1. ordered In0.25Al0.75N (space group R3m), biaxially strained by +1.2% in the (0001) plane: PBEsol volume 12 Å³ per atom
2. Sn3PO4F3 (space group R3): SevenNet-0 (machine-learned potential) volume 19 Å³ per atom [measured: volume 17.34 Å³/atom (diffraction)]
3. zinc-blende BeTe: r²SCAN volume 23 Å³ per atom
4. Sc4La (space group I4/mmm), uniaxial strain ∥ [001]: -1.2%: PBEsol volume 26 Å³ per atom